{"formula": "Ta2WMo3", "sg": "Amm2", "xc": "DFT (r2SCAN)", "calculated bandgap [eV]": 0.0}
{"formula": "molybdenum phosphide (Mo2P3)", "sg": "P-6m2, No. 187", "xc": "WC", "calculated bandgap [eV]": 0.0}
{"formula": "magnesium mercury sulfide (MgHgS2)", "sg": "I-42d, No. 122", "xc": "SCAN", "calculated bandgap [eV]": 1.6}
{"formula": "HfPb", "sg": "Cmcm", "xc": "HISS", "calculated bandgap [eV]": 0.0}
{"formula": "NbPd3", "sg": "P63/mmc", "xc": "rMS-RPBEl", "calculated bandgap [eV]": 0.0}
{"formula": "tantalum(V) oxide", "sg": "C2/m, No. 12", "case": "at p = 12 GPa", "xc": "DFT-PBEsol", "calculated bandgap [eV]": 2.2, "observed": "Ta2O5 (phase not stated) at ambient pressure: band gap 4.0 eV (approximate)"}
{"formula": "LaSc2InN", "sg": "P4/mmm", "xc": "HISS", "calculated bandgap [eV]": 0.0}
{"formula": "Sn2PtSSe5", "sg": "P3m1, No. 156", "case": "at p = 4 GPa", "xc": "rVV10", "calculated bandgap [eV]": 0.0}
{"formula": "Rb2BiIO6", "sg": "Fm-3m, No. 225", "case": "fixed K2BiIO6 cell", "xc": "GW (G₀W₀@HSE06)", "calculated bandgap [eV]": 3.1}
{"formula": "barium cadmium lanthanum oxide (BaCdLa2O5)", "sg": "Immm, No. 71", "xc": "TPSSh", "calculated bandgap [eV]": 2.6}
{"formula": "SnCl4", "sg": "I-42m", "xc": "LMBJ", "calculated bandgap [eV]": 5.2}
{"formula": "YNbO4", "sg": "I41/amd", "case": "on the lattice of YVO4", "xc": "hybrid DFT (HSE06)", "calculated bandgap [eV]": 5.9, "observed": "unstrained YNbO4 (monoclinic fergusonite, C2/c): band gap 4.55 eV (powder, UV-vis diffuse reflectance)"}
{"formula": "InGaPSb", "sg": "P3m1, No. 156", "case": "+2.25% shear deformation between [0001] and [1-100]", "xc": "TASK", "calculated bandgap [eV]": 0.7}
{"formula": "PbGeS2", "sg": "R-3m, No. 166", "xc": "DFT-PBEsol", "calculated bandgap [eV]": 0.0}
{"formula": "eta-AuSn4", "sg": "Ccce, No. 68", "xc": "hybrid DFT (HSE06)", "calculated bandgap [eV]": 0.0}
{"formula": "intermetallic Co2PdPt5", "sg": "I4/mmm, No. 139", "case": "ε_[001] = +2.4%, uniaxial", "xc": "hybrid DFT (HSE06)", "calculated bandgap [eV]": 0.0}
{"formula": "barium magnesium oxide (BaMg2O3)", "sg": "Immm, No. 71", "case": "at p = 12 GPa", "xc": "GW (G₀W₀@r2SCAN)", "calculated bandgap [eV]": 5.1}
{"formula": "AcF2I", "sg": "P-3m1, No. 164", "case": "ε_[1-100] = -2.4%, uniaxial", "xc": "TM", "calculated bandgap [eV]": 4.3}
{"formula": "SnGeC3Si", "sg": "Cm", "xc": "hybrid DFT (HSE06)", "calculated bandgap [eV]": 0.5}
{"formula": "PdP2", "sg": "C2/c", "case": "on the lattice of PdAs2", "xc": "hybrid DFT (HSE06)", "calculated bandgap [eV]": 1.0, "observed": "unstrained PdP2 (C2/c): band gap 0.65 eV"}
{"formula": "SiGe5N8", "sg": "Cc", "xc": "HSE12", "calculated bandgap [eV]": 4.9}
{"formula": "CoPtSe4", "sg": "P2/m", "xc": "DFT-PBEsol", "calculated bandgap [eV]": 0.0}
{"formula": "NaICl6", "sg": "R-3, No. 148", "xc": "r2SCAN0+SOC", "calculated bandgap [eV]": 3.8}
{"formula": "KLiAg3NBr2", "sg": "R3m, No. 160", "xc": "hybrid DFT (HSE06)", "calculated bandgap [eV]": 0.0}